Q: What does HSE06 hybrid DFT give for CaAgF3 (space group No. 161)?
A: The calculated largest spacing between adjacent energy levels near the Fermi level is 4.306 eV and the calculated occupied-unoccupied gap is 4.306 eV.

In experiments on AgInSe2 (I-42d), the band gap is 1.18 eV.
Task: estimate the HSE06 hybrid DFT result for AgInSe2 (space group R-3m).
Answer: calculated largest spacing between adjacent energy levels near the Fermi level 0.336 eV and calculated occupied-unoccupied gap 0.336 eV

Q: What does revPBE0 give for Mg8PSe7 (space group No. 8) (two solute atoms far from each other) (remark: doubtful)?
A: The calculated largest spacing between adjacent energy levels near the Fermi level is 2.188 eV.

Q: What does optB88-vdW give for In5Ga3P8 (space group No. 1)?
A: The calculated largest spacing between adjacent energy levels near the Fermi level is 0.697 eV and the calculated occupied-unoccupied gap is 0.697 eV.

Task: estimate the DD-r2SCANH result for the neutral point defect V(Na) (8-fold site) in sodium hexafluoroaluminate (Na3AlF6) (space group No. 14) (cell size N_atoms = 40).
Answer: calculated largest spacing between adjacent energy levels near the Fermi level 9.659 eV, calculated occupied-unoccupied gap 3.463 eV, total magnetization of the cell 1 μ_B and largest atomic spin magnetic moment 0.836 μ_B

Q: What does WC give for the point defect Sb(Hg) in MgHgZn2Te4 (space group No. 82) (1-in-4 replacement)?
A: The calculated largest spacing between adjacent energy levels near the Fermi level is 0.419 eV and the calculated occupied-unoccupied gap is 0.000 eV.

Task: estimate the vdW-DF result for SrBi2O4 (space group R-3m).
Answer: calculated largest spacing between adjacent energy levels near the Fermi level 2.548 eV and calculated occupied-unoccupied gap 2.548 eV

Task: estimate the HSE06 hybrid DFT result for Bi substituting for Te (4-fold site) in Ca2NiTe4O10Cl2 (space group P-1) (1 in 8).
Answer: calculated largest spacing between adjacent energy levels near the Fermi level 2.125 eV, calculated occupied-unoccupied gap 2.125 eV, total magnetization of the cell 3 μ_B and largest atomic spin magnetic moment 1.717 μ_B

Q: What does HSE06 hybrid DFT give for the neutral point defect V(Al) (site 2 of 2) in In3Ga3Al2P8 (space group No. 81) (cell size N_atoms = 32)?
A: The calculated largest spacing between adjacent energy levels near the Fermi level is 1.804 eV and the calculated occupied-unoccupied gap is 0.000 eV.

Q: What does HSE06 hybrid DFT give for the point defect As(S) in Be2SSe (space group No. 115) (1-in-16 replacement)?
A: The calculated largest spacing between adjacent energy levels near the Fermi level is 2.052 eV, the calculated occupied-unoccupied gap is 0.907 eV, the total magnetization of the cell is 1 μ_B and the largest atomic spin magnetic moment is 0.282 μ_B.

Task: estimate the TASK result for the point defect Ge(N) in chalcopyrite-type CuPN2 (1-in-16 replacement).
Answer: calculated largest spacing between adjacent energy levels near the Fermi level 1.130 eV and calculated occupied-unoccupied gap 0.000 eV

Q: What does DD-r2SCANH give for ZrTi2SnS8 (space group No. 156)?
A: The calculated largest spacing between adjacent energy levels near the Fermi level is 1.130 eV and the calculated occupied-unoccupied gap is 1.130 eV.

Task: estimate the r2SCAN+rVV10 result for Ti substituting for Sn in a sheet of HfZrSnS6 (1 in 4).
Answer: calculated largest spacing between adjacent energy levels near the Fermi level 1.064 eV and calculated occupied-unoccupied gap 1.064 eV

Measurements on undoped ScVO4 (I41/amd) find an optical gap of 3.49 eV (77 K, lowest band of the luminescence excitation spectrum).
Q: What does HSE06 hybrid DFT give for Ga substituting for V in scheelite-type ScVO4 (space group I41/a) (1 in 8)?
A: The calculated largest spacing between adjacent energy levels near the Fermi level is 2.821 eV, the calculated occupied-unoccupied gap is 0.000 eV, the total magnetization of the cell is 2 μ_B and the largest atomic spin magnetic moment is 0.372 μ_B.

Task: estimate the HISS result for a neutral In vacancy (site 1 of 2) in In3GaN4 (space group P-4m2) (32-atom cell).
Answer: calculated largest spacing between adjacent energy levels near the Fermi level 1.088 eV, calculated occupied-unoccupied gap 1.088 eV, total magnetization of the cell 3 μ_B and largest atomic spin magnetic moment 0.767 μ_B

When MgSe (zinc blende, F-43m) is measured, the band gap is 4.05 eV (300 K).
Task: estimate the HSE06 hybrid DFT result for MgSe (space group Pmmn).
Answer: calculated largest spacing between adjacent energy levels near the Fermi level 3.558 eV and calculated occupied-unoccupied gap 3.558 eV